formula	space group	method	magnetic moment per atom [μ_B/atom]	observed
NbFe₂Si	No. 225	DFT (r2SCAN)	0.0	-
CoMg₁₄Sb	No. 187	DFT (r2SCAN)	0.0	-
double perovskite ReFeCa₂O₆	-	r2SCAN+U	0.3	saturation moment per atom 0.312 μB (polycrystal, 4 K, extraction magnetometry at 30 T)
PtCo₂Mo	No. 119	DFT (r2SCAN)	0.7	-
IrBi₂LiO₆	No. 14	DFT (r2SCAN)	0.0	-
Fe₄ScSb₁₂	No. 204	DFT (r2SCAN)	0.0	-
garnet-type Cr₂Li₃Na₃F₁₂	-	r2SCAN+U	0.3	-
shandite Sn₂Rh₃S₂	-	DFT (r2SCAN)	0.1	-
Pu₃AgK₄O₁₂	No. 229	DFT (r2SCAN)	0.0	-
Co₁₂Yb₂P₇	No. 174	DFT (r2SCAN)	0.4	-
TiCrNa₂Se₄	No. 10	DFT (r2SCAN)	0.5	-
Ti₂ZrScP₂	No. 107	DFT (r2SCAN)	0.0	-
RhCoLa₂O₆	No. 14	r2SCAN+U	0.4	-
Sc5HfIn6	Immm	DFT (r2SCAN)	0.0	-
Ni11Ge2Te4	P4mm	r2SCAN+rVV10	0.0	-
Zr4AuC3	P63/mmc	DFT (r2SCAN)	0.1	-